Calculated properties

[DFT-PBE] ordered Al0.5Ga0.5N (P3m1): electron effective mass m* = 0.23 m₀
[revPBE] ordered Ge0.25Si0.75 (P-3m1): mean atomic volume = 21.6 Å3/atom
[DFT-PBE] cobalt dichloride (CoCl2), 2D form, +1% uniaxial strain along a shortest lattice vector: valence band maximum below the vacuum level = 6.28 eV
[DFT-PBEsol] ordered ZnSe0.25Te0.75 (P-4m2): mean atomic volume = 26.5 Å3/atom
[SCAN] ScGa2Al2N5 (R3m): directionally averaged hole effective mass (harmonic mean) = 0.688 m₀
[PET-OMat-S+D3(BJ) (machine-learned potential)] 2H-CuO2Sc, -2.4% biaxial strain in the (10-10) plane: E_strain = 15.62 meV/atom, average in-plane stress (σ_xx + σ_yy)/2 (tensile > 0) = -8.515 GPa
[optB88-vdW] BiLi2NbO6 (R3): mean atomic volume = 12.0 Å3/atom
[DFT-PBE] CuPt-ordered In0.5Ga0.5Sb: lattice parameter a = 4.539 Å, c-axis length = 22.29 Å, D_calc = 5.361 g cm⁻³, mean nearest-neighbour (NN) spacing = 2.737 Å
[MACE-MPA-0 (machine-learned potential)] Ba3P (P63/mcm), at 4 GPa: lowest ω_opt(Γ) (< 0 if imaginary) = -29.42 cm^-1
[rVV10] PtS4Zr (C2/m), +1.6% uniaxial strain along [001] (remark: without LO-TO splitting): highest optical phonon frequency at Γ = 328 cm^-1
[DFT (LDA)] ScIn2GaN4 (Cm), -1.5% biaxial strain in the (001) plane (remark: doubtful): directionally averaged hole effective mass (harmonic mean) = 1.088 m₀
[PET-MAD-S 1.6+D3(BJ) (machine-learned potential)] LiOH (P4/nmm), -0.8% uniaxial strain along [110]: E_strain = 0.142 meV/atom, σ (uniaxial, tension positive) = -0.687 GPa
[DFT-PBEsol] rock salt barium selenide (Fm-3m): mean atomic volume = 35.1 Å3/atom [experimental value: volume 35.94 Å³/atom (diffraction)]
[DFT-HSE06] AlAs4B3 (P-43m), -4.5% biaxial strain in the (001) plane (remark: doubtful: it includes the strain energy of another functional's geometry): E_strain = 63.80 meV/atom
[DFT-PBEsol] BaSrNiO3 (Imm2) (remark: doubtful): density of states within about 0.2 eV of the Fermi energy = 0.379 states/eV per atom, spin polarization ratio near the Fermi energy = -27.53 %
[SevenNet-l3i5 (machine-learned potential)] Ge3NiPd5 (Amm2), -2.4% biaxial strain in the (001) plane: E_strain = 6.746 meV/atom, average in-plane stress (σ_xx + σ_yy)/2 (tensile > 0) = -2.993 GPa
[DFT-PBEsol] Ga3Al3P4As2 (Pmm2), +2% uniaxial strain along [010]: computed VBM–CBM gap = 1.20 eV
[WC] NiAg2Al3 (P4/mmm), +1.5% biaxial strain in the (001) plane: density of states within about 0.2 eV of the Fermi energy = 0.260 states/eV per atom
[DFT-PBEsol] zinc-blende ZnS (F-43m), at 2 GPa: computed VBM–CBM gap = 2.44 eV [experimental value: ZnS (β, F-43m) at ambient pressure: band gap 3.6 eV (0 K)]
[DFT-r2SCAN] Ge2O6Zr (Immm): D_calc = 6.132 g cm⁻³, mean nearest-neighbour (NN) spacing = 1.935 Å, lattice parameter a = 3.904 Å, cell length b = 4.929 Å, c-axis length = 9.357 Å, mean distance d_avg of the 8 nearest atoms from the Ge site = 2.116 Å
[SevenNet-0 (machine-learned potential)] InN4Y3 (R-3m): shear modulus (VRH average) = 60.65 GPa, Young's modulus E in the Hill approximation = 159.0 GPa, elastic modulus C11 = 239.9 GPa, elastic modulus C12 = 104.0 GPa, elastic modulus C13 = 82.40 GPa, elastic modulus C33 = 243.2 GPa
[DFT-PBEsol] silver lead pyrophosphate (Ag2PbP2O7) (P-1), -3% uniaxial strain along [100], other dimensions held: mean nearest-neighbour (NN) spacing = 1.727 Å, minimum first-shell coordination distance d_min of O = 1.514 Å, longest O–neighbour distance in the first coordination sphere = 1.636 Å
[DFT-PBEsol] AuCuSn2 (P-6m2), -3% uniaxial strain along [1-100]: lattice parameter a = 4.155 Å, c-axis length = 10.56 Å, D_calc = 10.23 g cm⁻³, mean nearest-neighbour (NN) spacing = 2.629 Å, minimum first-shell coordination distance d_min of Au = 2.628 Å, longest Au–neighbour distance in the first coordination sphere = 2.858 Å
[DFT-PBEsol] ordered Zr0.5Ti0.5O2 (Cmmm), +2.25% uniaxial strain along [010], other dimensions held: directionally averaged hole effective mass (harmonic mean) = 2.167 m₀, E_strain = 7.199 meV/atom, σ (uniaxial, tension positive) = 9.099 GPa
[MS2] ordered Hf0.5Zr0.5N (P4/mmm), +1% biaxial strain in the (001) plane: mean atomic volume = 11.9 Å3/atom
[DFT (LDA)] ordered GaP0.5As0.5 (Cm), -3% biaxial strain in the (100) plane: directionally averaged hole effective mass (harmonic mean) = 0.169 m₀, E_strain = 21.70 meV/atom, average in-plane stress (σ_xx + σ_yy)/2 (tensile > 0) = -5.540 GPa
[DFT-PBEsol] rock salt hafnium mononitride, +1.2% biaxial strain in the (111) plane: mean atomic volume = 11.6 Å3/atom [experimental value: unstrained HfN (Fm-3m): volume 11.53 Å³/atom (diffraction)]
[HSE06@PBE] ordered Cd0.25Zn0.75Se0.125S0.625Te0.25 (Cmm2), +2% biaxial strain in the (001) plane, other dimensions held: computed VBM–CBM gap = 1.61 eV
[LDA (VWN)] PtSSe (P21/m) (remark: doubtful): density of states within about 0.2 eV of the Fermi energy = 0.172 states/eV per atom
[bond-order (force field)] zinc blende gallium(III) arsenide, -4.5% uniaxial strain along [111], other dimensions held (remark: without LO-TO splitting): highest optical phonon frequency at Γ = 323 cm^-1 [experimental value: unstrained GaAs (F-43m): highest zone-centre phonon 269 cm⁻¹ (far-infrared ellipsometry)]
[DFT-PBEsol] molybdenum diphosphide (MoP2) (C2/m), +1% uniaxial strain along [010]: density of states within about 0.2 eV of the Fermi energy = 0.239 states/eV per atom, E_strain = 1.303 meV/atom, σ (uniaxial, tension positive) = 2.873 GPa
[TPSS] Hf2N4NbTi (Imma), Imma order with 46% unlike pairs (remark: doubtful: it includes the strain energy of another functional's geometry): ΔE relative to the P2/m configuration = 0.417 meV/atom